DFT results

Task: estimate the PET-OMAD-S (machine-learned potential) result for WMoGe2Si2 (space group Cmmm, orthorhombic).
Answer: formation energy -0.3 eV per atom

Task: estimate the GGA-PBE result for Cd6Te5Se (space group P31m, trigonal).
Answer: formation energy -0.5 eV per atom

Q: What does RPBE give for an atomically thin sheet of Mo2SeS3 (remark: doubtful: it includes the strain energy of another functional's geometry)?
A: The formation energy is -0.8 eV per atom.

Task: estimate the GGA-PBEsol result for Zn2Al3 (space group Immm).
Answer: formation energy 0.0 eV per atom

Task: estimate the r2SCAN meta-GGA result for Sn2SiGeO8 (space group Immm, orthorhombic).
Answer: formation energy -2.0 eV per atom

As measured, Ta2O5 (phase not stated) has a formation enthalpy of -2090 kJ/mol (298 K).
Task: estimate the SCAN result for Ta2O5 (space group Cmmm, orthorhombic) (remark: doubtful: it includes the strain energy of another functional's geometry).
Answer: formation energy -3.1 eV per atom

Task: estimate the GGA-PBE result for CdZnSSe (space group P3m1).
Answer: formation energy -0.7 eV per atom

Task: estimate the SevenNet-l3i5 (machine-learned potential) result for Be2Cd2Se3Te (space group Pmm2).
Answer: formation energy -0.6 eV per atom

In the lab, SiO2 (P41212) shows a formation enthalpy of -908.3 kJ/mol (298 K).
Task: estimate the DFT-LDA result for low cristobalite (SiO2) (remark: doubtful: it includes the strain energy of another functional's geometry).
Answer: formation energy -3.0 eV per atom

Q: What does GGA-PBE give for PtAuSn3Ge5 (space group P1, triclinic) (remark: doubtful: it includes the strain energy of another functional's geometry)?
A: The formation energy is 0.0 eV per atom.

Q: What does GGA-PBEsol give for K4PtNi (space group R-3m, rhombohedral)?
A: The formation energy is 0.5 eV per atom.

Q: What does GGA-PBEsol give for Li8Au4Ga2AsP (space group Pm, monoclinic)?
A: The formation energy is -0.5 eV per atom.

Q: What does optB88-vdW give for Ga5AlP6 (space group Pm) (remark: doubtful: it includes the strain energy of another functional's geometry)?
A: The formation energy is -0.5 eV per atom.

Q: What does vdW-DF-cx give for AgW3 (space group Fm-3m, cubic)?
A: The formation energy is 0.7 eV per atom.

Task: estimate the GGA-PBEsol result for BaGa4Sn (space group P3m1, trigonal).
Answer: formation energy -0.3 eV per atom

Q: What does GGA-PBEsol give for IrRuO4 (space group Cmmm) (remark: doubtful: it includes the strain energy of another functional's geometry)?
A: The formation energy is -1.0 eV per atom.